Computed values

According to PET-OMat-S (machine-learned potential), L11 AgPt has a volume per atom of 16.4 A^3/atom.
According to DFT-r2SCAN, a sheet of SbP has a theoretical VBM–CBM gap of 0.40 eV.
According to DFT-PBE, Ga3PO7 [R3m] (+3% biaxial strain in the (0001) plane, other dimensions held) has an average nearest-neighbor distance of 1.760 Å, a shortest O nearest-neighbour distance of 1.538 Å and a longest O bond length in the first coordination shell of 1.951 Å.
At the PBE+D3(BJ) level, Mo3VS8 [Pmm2] shows a density of electronic states g(E) within roughly 0.4 eV on either side of the Fermi level of 0.243 states/eV per atom.
According to PET-MAD-S 1.6 (machine-learned potential), a 2D sheet of InSbTe3 has a heat of formation of -0.26 eV/atom.
At the DFT-PBE level, hexagonal Co12Li2P7 [P-6, No. 174] shows a volume per atom of 11.3 A^3/atom.
In the lab, SrO (Fm-3m) shows a volume of 17.01 Å³/atom (diffraction). At the DFT-r2SCAN level, B1 strontium oxide shows a volume per atom of 17.2 A^3/atom.
According to MS2, CsLiAu2Cl6 [I-4m2] (at 3 GPa) has a theoretical VBM–CBM gap of 0.00 eV.
According to DFT-PBEsol, monoclinic GeO6Si2 [C2, No. 5] (+2% isotropic strain within the (001) plane) has an energy difference ΔE with respect to the unstrained lattice of 1.974 meV atom⁻¹ and a mean in-plane stress σ_∥ (positive = tensile) of 1.418 GPa.
According to PBE0@PBE, monoclinic O7SSi2Zr2 [Cm, No. 8] has a theoretical VBM–CBM gap of 5.22 eV.
According to DFT-PBE, YNiCu [Imma] has a volume per atom of 16.3 A^3/atom.
At the DFT-PBEsol level, orthorhombic iron digermanide [Fmmm, No. 69] (-2% isotropic strain within the (110) plane) (remark: doubtful) shows an energy difference ΔE with respect to the unstrained lattice of 12.49 meV atom⁻¹.
In the lab, CuGaSSe (I-42d) shows an optical gap of 1.92 eV (absorption). At the DFT-PBE level, orthorhombic CuGaSSe [Aem2, No. 39] shows a theoretical VBM–CBM gap of 0.00 eV.
According to DFT-HSE06, a 2D sheet of molybdenum diselenide (ε_biax = -3% in plane) has a theoretical VBM–CBM gap of 2.00 eV.
When FeSe (P4/nmm) is measured, the formation enthalpy is -75.3 kJ/mol, or -0.39 eV/atom (298 K). At the DFT (LDA) level, tetragonal iron selenide [P4/nmm, No. 129] (remark: doubtful: it includes the strain energy of another functional's geometry) shows a heat of formation of -0.34 eV/atom.
At the DFT-PBE level, orthorhombic Ba3HfO9Ti2 [Amm2, No. 38] shows a heat of formation of -3.21 eV/atom.
Measurements on unstrained RuAl (Pm-3m) find a volume of 13.39 Å³/atom (diffraction). According to DFT-PBEsol, B2 RuAl [Pm-3m] (+2% biaxial strain in the (111) plane) has a volume per atom of 13.5 A^3/atom.
At the MACE-MPA-0 (machine-learned potential) level, rhombohedral BiO6Sc3 [R3, No. 146] (R3 ordering, 50% unlike pairs) shows a volume per atom of 13.1 A^3/atom.
At the DFT-PBE level, monoclinic Hf5O2P5 [C2/m, No. 12] shows a volume per atom of 16.7 A^3/atom.
At the DFT-PBEsol level, InGaNSb [P3m1] (remark: without LO-TO splitting) shows a top zone-centre optical mode of 536 cm^-1.
According to DFT-PBE, SrPbHf2O6 [Pmm2] (remark: doubtful) has an electron band mass of 1.08 m0.
According to PBE0@PBE, monoclinic GeSi10Sn [Cm, No. 8] ([001]–[010] shear strain: +2.25%) has a theoretical VBM–CBM gap of 1.38 eV.
According to revTPSS, ZrScInC [P-6m2] (-3% biaxial strain in the (10-10) plane) has a theoretical VBM–CBM gap of 0.00 eV.
Measurements on unstrained BaTiO3 (P4mm) find a smallest direct gap of 3.05 eV (298 K, optical absorption). At the DFT-PBE level, rhombohedral barium titanate (+4.5% biaxial strain in (0001), no Poisson relaxation) shows a theoretical minimum direct band gap of 3.200 eV.